Calculated properties

- gamma-Si3N4: PBE+D2 (remark: doubtful: it includes the strain energy of another functional's geometry) E_form -1.10 eV per atom; vs measured: formation enthalpy = -776 kJ/mol (powder, oxide melt drop solution calorimetry)